- S8Ti2VW in Cmm2: r2SCAN meta-GGA lattice parameter a 8.194 Å, lattice parameter b 8.274 Å, c 6.652 Å, crystal density 4.322 g/cc, mean nearest-neighbor separation 2.333 Å, shortest Ti–neighbor distance in the first coordination shell 2.349 Å
- GeNiPd5Si2 in Amm2: GGA-PBE lattice parameter a 3.537 Å, lattice parameter b 11.39 Å, c 6.405 Å, crystal density 9.261 g/cc, mean nearest-neighbor separation 2.432 Å
- PZT 50/50 in P4mm: GGA-PBEsol lattice parameter a 3.989 Å, c 8.412 Å, crystal density 8.057 g/cc, mean nearest-neighbor separation 2.061 Å, shortest Zr–neighbor distance in the first coordination shell 1.958 Å, longest Zr bond length in the first coordination shell 2.049 Å
- tin disulfide in Fd-3m: PBE+D3(BJ) lattice parameter a 10.35 Å, crystal density 4.380 g/cc, mean nearest-neighbor separation 2.580 Å, shortest Sn nearest-neighbor distance 2.580 Å [expt.: SnS2 (berndtite, P-3m1): density = 4.5 g/cm³ (synthetic)]
- Ga2PSb in R3m, -2% biaxial strain in the (0001) plane: r2SCAN meta-GGA lattice parameter a 4.015 Å, c 20.33 Å, crystal density 5.128 g/cc, mean nearest-neighbor separation 2.419 Å, shortest Ga–neighbor distance in the first coordination shell 2.350 Å, longest Ga bond length in the first coordination shell 2.648 Å
- τ-phase B6Ni21Tm2: GGA-PBE lattice parameter a 10.63 Å [expt.: a = 10.633 Å (298 K)]
- O6SiSnZn2 in R3, -2.4% biaxial strain in the (0001) plane: r2SCAN meta-GGA lattice parameter a 4.940 Å, c 13.95 Å, crystal density 6.315 g/cc, mean nearest-neighbor separation 1.852 Å, shortest Sn–neighbor distance in the first coordination shell 1.994 Å, longest Sn bond length in the first coordination shell 2.073 Å
- Ba2O9SrTi3 in Cmmm, +2.4% uniaxial strain along [100]: r2SCAN meta-GGA lattice parameter a 5.753 Å, lattice parameter b 16.77 Å, c 3.942 Å, crystal density 5.672 g/cc, mean nearest-neighbor separation 2.145 Å, shortest Ba–neighbor distance in the first coordination shell 2.803 Å
- B3Ni4O10Sb in Cm: PBE+U lattice parameter a 7.601 Å, lattice parameter b 15.71 Å, c 3.187 Å, cell angle beta (conventional cell) 101.1 degrees
- Pt4SiGe3 in Pm, +1% biaxial strain in the (010) plane: GGA-PBEsol lattice parameter a 5.766 Å, lattice parameter b 3.625 Å, c 6.118 Å, crystal density 13.33 g/cc, mean nearest-neighbor separation 2.472 Å, shortest Si–neighbor distance in the first coordination shell 2.406 Å
- ordered WS0.75Se1.25 in Cm, -1.5% uniaxial strain along [010]: PBE+D3(BJ) lattice parameter a 25.77 Å, lattice parameter b 3.182 Å, c 5.604 Å, crystal density 9.067 g/cc, mean nearest-neighbor separation 2.455 Å, shortest Se–neighbor distance in the first coordination shell 2.519 Å
- titanium orthosilicate in Pnc2, -1% biaxial strain in the (001) plane: GGA-PBE lattice parameter a 4.709 Å, lattice parameter b 4.360 Å, c 5.269 Å, crystal density 4.297 g/cc, mean nearest-neighbor separation 1.781 Å, shortest Si–neighbor distance in the first coordination shell 1.726 Å
- AlIn2N6Sc3 in P3m1, -0.75% biaxial strain in the (0001) plane: GGA-PBEsol lattice parameter a 3.139 Å, c 15.53 Å, crystal density 5.957 g/cc, mean nearest-neighbor separation 2.209 Å, shortest N–neighbor distance in the first coordination shell 2.116 Å, longest N bond length in the first coordination shell 2.312 Å
- Ba2Cu2PSb in P-6m2, +2% biaxial strain in the (0001) plane: GGA-PBEsol lattice parameter a 4.435 Å, c 9.205 Å, crystal density 5.872 g/cc, mean nearest-neighbor separation 2.825 Å, shortest Ba–neighbor distance in the first coordination shell 3.354 Å, longest Ba bond length in the first coordination shell 3.534 Å
- Hf3TiN4 in Pmm2, -0.75% uniaxial strain along [001]: r2SCAN meta-GGA lattice parameter a 3.100 Å, lattice parameter b 5.358 Å, c 5.308 Å, crystal density 12.04 g/cc, mean nearest-neighbor separation 2.213 Å, shortest Ti–neighbor distance in the first coordination shell 2.203 Å
- Pb7S6Se in C2/m, +1% uniaxial strain along [001]: r2SCAN meta-GGA lattice parameter a 18.48 Å, lattice parameter b 4.231 Å, c 10.50 Å, crystal density 7.527 g/cc, mean nearest-neighbor separation 2.989 Å, shortest Pb–neighbor distance in the first coordination shell 2.982 Å
- N2NbTi in P4/mmm, -0.8% biaxial strain in the (001) plane: GGA-PBEsol lattice parameter a 3.023 Å, c 4.301 Å, crystal density 7.130 g/cc, mean nearest-neighbor separation 2.138 Å, shortest N–neighbor distance in the first coordination shell 2.138 Å, longest N bond length in the first coordination shell 2.150 Å
- Pb2BiTaO6 in Amm2: GGA-PBEsol lattice parameter a 8.067 Å, lattice parameter b 6.329 Å, c 6.519 Å, crystal density 8.984 g/cc, mean nearest-neighbor separation 2.068 Å, shortest Ta–neighbor distance in the first coordination shell 1.849 Å
- lithium niobite (LiNbO2): r2SCAN meta-GGA lattice parameter a 2.903 Å, c 10.44 Å, crystal density 5.748 g/cc, mean nearest-neighbor separation 2.118 Å, shortest Li–neighbor distance in the first coordination shell 2.112 Å, longest Li bond length in the first coordination shell 2.112 Å [expt.: a = 2.906, c = 10.447 Å (hexagonal, X-ray powder diffraction)]
- RuNiGa2 in P4/mmm: DFT-LDA lattice parameter a 2.971 Å, c 5.607 Å, crystal density 10.04 g/cc, mean nearest-neighbor separation 2.518 Å
- ordered Mg0.25Zn0.75O in P3m1, -2% uniaxial strain along [0001]: GGA-PBEsol lattice parameter a 3.273 Å, c 10.16 Å, crystal density 5.013 g/cc, mean nearest-neighbor separation 1.970 Å, shortest Mg–neighbor distance in the first coordination shell 1.961 Å, longest Mg bond length in the first coordination shell 1.979 Å
- wurtzite indium antimonide in P63mc, -1% biaxial strain in the (0001) plane: r2SCAN meta-GGA lattice parameter a 4.578 Å, c 7.645 Å, crystal density 5.662 g/cc, mean nearest-neighbor separation 2.819 Å, shortest Sb–neighbor distance in the first coordination shell 2.819 Å, longest Sb bond length in the first coordination shell 2.841 Å [expt.: InSb (P63mc): a = 4.571, c = 7.522 Å (nanostructure, X-ray diffraction); unstrained InSb (zincblende, F-43m): density = 5780 kg/m³, or 5.78 g/cm³ (298 K)]
- Co2Ge8Ni3Pd3 in Pm, +1.6% biaxial strain in the (100) plane: GGA-PBE lattice parameter a 5.491 Å, lattice parameter b 3.506 Å, c 12.37 Å, crystal density 8.325 g/cc, mean nearest-neighbor separation 2.414 Å, shortest Co–neighbor distance in the first coordination shell 2.393 Å
- Eu3Pd6Sn5 in Pmmn: PBE+U lattice parameter a 4.604 Å, lattice parameter b 13.74 Å, c 9.925 Å
- W2GeSi3 in Pm, -1.5% uniaxial strain along [001]: r2SCAN meta-GGA lattice parameter a 4.574 Å, lattice parameter b 4.595 Å, c 7.815 Å, crystal density 10.61 g/cc, mean nearest-neighbor separation 2.572 Å, shortest Si–neighbor distance in the first coordination shell 2.542 Å
- ordered NiGe0.5Si0.5 in Pmc21, -1.5% uniaxial strain along [010]: GGA-PBEsol lattice parameter a 3.423 Å, lattice parameter b 5.556 Å, c 5.220 Å, crystal density 7.296 g/cc, mean nearest-neighbor separation 2.291 Å, shortest Si–neighbor distance in the first coordination shell 2.267 Å
- HgZnS2 in P63mc, +2.4% uniaxial strain along [11-20]: r2SCAN meta-GGA lattice parameter a 3.959 Å, c 13.20 Å, crystal density 6.015 g/cc, mean nearest-neighbor separation 2.389 Å, shortest Zn–neighbor distance in the first coordination shell 2.321 Å, longest Zn bond length in the first coordination shell 2.416 Å
- MoN2Nb in P3m1, at 10 GPa: r2SCAN meta-GGA lattice parameter a 3.046 Å, crystal density 7.465 g/cc, mean nearest-neighbor separation 1.942 Å, average Mo-site bond length (4 nearest neighbors) 2.011 Å
- AlInN3Sc in I4mm, +1.5% biaxial strain in the (001) plane: GGA-PBEsol lattice parameter a 3.197 Å, c 12.98 Å, crystal density 5.726 g/cc, mean nearest-neighbor separation 2.057 Å, shortest N–neighbor distance in the first coordination shell 2.008 Å, longest N bond length in the first coordination shell 2.385 Å
- Al3MoTi4 in Cm, -3% biaxial strain in the (100) plane: r2SCAN meta-GGA lattice parameter a 10.28 Å, lattice parameter b 8.914 Å, c 2.749 Å, crystal density 4.878 g/cc, mean nearest-neighbor separation 2.674 Å, shortest Ti–neighbor distance in the first coordination shell 2.637 Å
- Fe6Ge6Mg in P6/mmm: GGA-PBE lattice parameter a 5.037 Å, c 8.055 Å [expt.: a = 5.067, c = 8.047 Å]
- CoMgO4Sn in Pnma: PBE+U lattice parameter a 10.48 Å, lattice parameter b 6.151 Å, c 5.276 Å